Task: estimate the PBEsol result for Bi2Sn3P6 (R3m, rhombohedral).
Answer: density of states within about 0.4 eV of the Fermi level 0.280 states/eV per atom

Q: What does r2SCAN+SOC give for ZrIrAs (P-43m, cubic)?
A: The density of states within about 0.4 eV of the Fermi level is 0.487 states/eV per atom.

Q: What does PBEsol give for Ni6AgAuZn4 (I4/mmm, tetragonal) (constrained to the Pd6AgAuZn4 lattice)?
A: The density of states within about 0.4 eV of the Fermi level is 0.825 states/eV per atom.

Task: estimate the HISS result for NpSn3 (Pm-3m, cubic) (under biaxial strain of +4.5% in the (001) plane).
Answer: density of states within about 0.4 eV of the Fermi level 0.478 states/eV per atom and largest spin moment on one atom 3.932 μB
Experimentally, unstrained NpSn3 (AuCu3 type, Pm-3m) has an ordered moment of 0.29 μB (for Np, from Mössbauer effect, not neutrons).

Task: estimate the PBEsol result for TiNbSe4 (C2/m, monoclinic) (remark: doubtful: the average over energy may be far from the value at the Fermi level itself, and can even change the other way).
Answer: density of states within about 0.4 eV of the Fermi level 0.476 states/eV per atom

Task: estimate the PBEsol result for TiIrO4 (I41md, tetragonal).
Answer: density of states within about 0.4 eV of the Fermi level 0.428 states/eV per atom

Q: What does BLYP give for FeCo2Rh (Pnma, orthorhombic)?
A: The density of states within about 0.4 eV of the Fermi level is 1.569 states/eV per atom, the spin polarisation near the Fermi level is -0.92 % and the largest spin moment on one atom is 2.434 μB.

Task: estimate the SOGGA result for ordered YAs0.5Sb0.5 (P-6m2, hexagonal).
Answer: density of states within about 0.4 eV of the Fermi level 0.212 states/eV per atom

Q: What does PBEsol give for BaPtSi (P213)?
A: The density of states within about 0.4 eV of the Fermi level is 0.296 states/eV per atom.

Q: What does optPBE-vdW give for NbZr3Se6Te2 (P3m1, trigonal)?
A: The density of states within about 0.4 eV of the Fermi level is 0.559 states/eV per atom.

Task: estimate the r²SCAN result for L10 NiFe (uniaxial strain ε = -1.5% along [100]) (remark: not the ground state).
Answer: density of states within about 0.4 eV of the Fermi level 0.816 states/eV per atom, spin polarisation near the Fermi level -3.40 % and largest spin moment on one atom 2.924 μB
When unstrained Fe0.5Ni0.5 (alloy, Fm-3m) is measured, the ordered moment is 2.6 μB (for Fe, neutron diffraction and magnetometry).

Q: What does rVV10 give for Sn2CdS3 (I4/mmm, tetragonal) (I4/mmm ordered phase)?
A: The density of states within about 0.4 eV of the Fermi level is 0.082 states/eV per atom.

Task: estimate the r2SCAN+rVV10 result for L10 PtFe (remark: not the ground state).
Answer: density of states within about 0.4 eV of the Fermi level 0.881 states/eV per atom and largest spin moment on one atom 3.322 μB
Measurements on it find an ordered moment of 2.8 μB (for Fe, by neutron diffraction, on a bulk sample).

Task: estimate the HSE06 result for Ni8As2P (C2/m, monoclinic).
Answer: density of states within about 0.4 eV of the Fermi level 0.315 states/eV per atom

Q: What does TASK give for Ca3W2N6 (I4/mmm, tetragonal)?
A: The density of states within about 0.4 eV of the Fermi level is 0.067 states/eV per atom.

Q: What does v2-sregTM give for ScRhGa (Pnma, orthorhombic)?
A: The density of states within about 0.4 eV of the Fermi level is 0.632 states/eV per atom.